DFT results

compound, symmetry, system, method, remark, result, observed
Mg2GeO4, Fd-3m, "Ag substituting for Mg, 1 in 16", HSE06, -, calculated widest gap near the Fermi level 2.404 eV; calculated gap between filled and empty levels 0.995 eV; net spin moment of the cell 1 μB; largest spin moment on one atom 0.484 μB, "Mg2GeO4 (spinel, Fd-3m): optical gap = 5.1 eV (film, spectroscopic ellipsometry)"
Rb4CdBr6, R-3c, "Ba substituting for Rb (6-fold site), 1 in 16", HSE06, -, calculated widest gap near the Fermi level 4.066 eV; calculated gap between filled and empty levels 0.000 eV, -
2H-MoTe2, -, "manganese-on-molybdenum substitution (MnMo), 1/8 substitution", DD-RSH-CAM, -, calculated widest gap near the Fermi level 0.265 eV; calculated gap between filled and empty levels 0.265 eV; net spin moment of the cell 1 μB; largest spin moment on one atom 4.179 μB, "undoped MoTe2 (P63/mmc): band gap = 1.0 eV (single crystal, resistivity versus temperature)"
NaMgIrH6, F-43m, "Ca substituting for Mg, 1 in 4", MGGAC, -, calculated widest gap near the Fermi level 4.407 eV; calculated gap between filled and empty levels 4.407 eV, -
ZrRhAs (zirconium rhodium arsenide), #216, "neutral zirconium vacancy (VZr), 24-atom host supercell", TASK, -, calculated widest gap near the Fermi level 1.020 eV; calculated gap between filled and empty levels 0.000 eV, -
AsOF, #33, "tin-on-arsenic substitution (SnAs), 1/8 substitution", DD-r2SCANH, doubtful, calculated widest gap near the Fermi level 4.115 eV, -
chalcopyrite AgAlS2, I-42d, "Sc substituting for Al, 25% Sc", mBEEF, -, calculated widest gap near the Fermi level 2.669 eV; calculated gap between filled and empty levels 2.669 eV, "undoped AgAlS2 (I-42d): band gap = 3.13 eV (single crystal, room-temperature gap)"
Na2SnBr4 (sodium tin bromide), #65, -, HSE06, -, calculated widest gap near the Fermi level 3.375 eV; calculated gap between filled and empty levels 3.375 eV, -
GaS (gallium sulfide), #166, "aluminum-on-gallium substitution (AlGa), 7.14% Al-doped", DSH, -, calculated widest gap near the Fermi level 2.936 eV; calculated gap between filled and empty levels 2.936 eV, "GaS (3-layer polytype, R-3m): band gap = 2.55 eV (film, room-temperature photoluminescence)"
Cd3MgSSe3, #6, "indium-on-cadmium substitution (InCd) (site 1 of 3), 16.7% In-doped", SCAN, -, calculated widest gap near the Fermi level 1.226 eV; calculated gap between filled and empty levels 0.000 eV, -
Cd4Mg2S5Se, #8, "aluminum-on-cadmium substitution (AlCd) (site 2 of 4), 1/12 substitution", r²SCAN, -, calculated widest gap near the Fermi level 2.128 eV; calculated gap between filled and empty levels 0.000 eV, -
Al6NP4As, #6, "neutral antisite phosphorus on the arsenic sublattice (PAs), 48-atom host supercell", HSE06, -, calculated widest gap near the Fermi level 0.988 eV; calculated gap between filled and empty levels 0.988 eV, -